{"formula": "corundum-type gallium sesquioxide", "case": "[0001] axis strained uniaxially by +1.2%", "experiment": "unstrained Ga2O3 (α, corundum, R-3c): band gap 5.1 eV", "xc": "HSE06@PBE", "calculated band gap [eV]": 3.89}
{"formula": "C5Si7", "sg": "P3m1", "case": "at 3 gigapascals", "xc": "GGA-PBEsol", "volume [Å³/atom]": 11.5}
{"formula": "Ag3Cd3Sn2", "sg": "Pmm2", "case": "+2.25% shear strain between [001] and [100]", "xc": "GGA-PBEsol", "mean distance to the nearest neighbour [Å]": 2.893, "shortest distance from Sn to its first shell of neighbours [Å]": 2.989, "longest distance from Sn to its first shell of neighbours [Å]": 3.462}
{"formula": "Hg2CuAuSi2", "sg": "F222", "case": "at 5 gigapascals", "xc": "SevenNet-l3i5 (machine-learned potential)", "volume [Å³/atom]": 17.6}
{"formula": "Nb2Ti3N5", "sg": "R-3m", "case": "-2.4% biaxial strain parallel to (10-10)", "xc": "PET-MAD-S 1.6 (machine-learned potential)", "energy relative to the unstrained cell [meV/atom]": 14.54, "mean in-plane stress, positive in tension [GPa]": -9.921}
{"formula": "double perovskite WCoBa2O6", "experiment": "ordered moment 2 μB (cubic double perovskite, rock-salt ordered, powder, for Co, 2 K, neutron diffraction)", "xc": "WC", "density of states within about 0.2 eV of the Fermi level [states/eV per atom]": 0.468, "spin polarisation near the Fermi level [%]": -99.93, "largest spin moment on one atom [μB]": 2.614}
{"formula": "MgAg2SnSe4", "sg": "C2/m", "xc": "PET-OMAD-S (machine-learned potential)", "shear modulus (Hill average) [GPa]": 24.16, "Young's modulus (Hill average) [GPa]": 64.82, "Poisson's ratio (Hill average)": 0.342, "longitudinal speed of sound in a polycrystal [km/s]": 3.894, "transverse speed of sound in a polycrystal [km/s]": 1.910, "elastic Debye temperature [K]": 231.0}
{"formula": "tantalum iridium tetratelluride", "case": "sheet", "xc": "GGA-PBE", "work function [eV]": 4.39}
{"formula": "Pd4Ba2PSi3", "sg": "P4mm", "xc": "PET-OMat-S (machine-learned potential)", "shear modulus (Hill average) [GPa]": 41.98, "Young's modulus (Hill average) [GPa]": 106.5, "elastic constant C11 [GPa]": 135.5, "elastic constant C12 [GPa]": 43.94, "elastic constant C13 [GPa]": 55.07, "elastic constant C33 [GPa]": 111.8}
{"formula": "Al3GaN4", "sg": "P3m1", "case": "[0001] axis strained uniaxially by -1.6%", "xc": "PET-OMAD-S+D3(BJ) (machine-learned potential)", "volume [Å³/atom]": 10.4}
{"formula": "NbTaO4", "sg": "Cmmm", "xc": "LAK", "density of states within about 0.2 eV of the Fermi level [states/eV per atom]": 0.461}
{"formula": "YMg", "sg": "Pm-3m", "case": "on the lattice of YZn", "xc": "PET-OMAD-S (machine-learned potential)", "bulk modulus [GPa]": 79}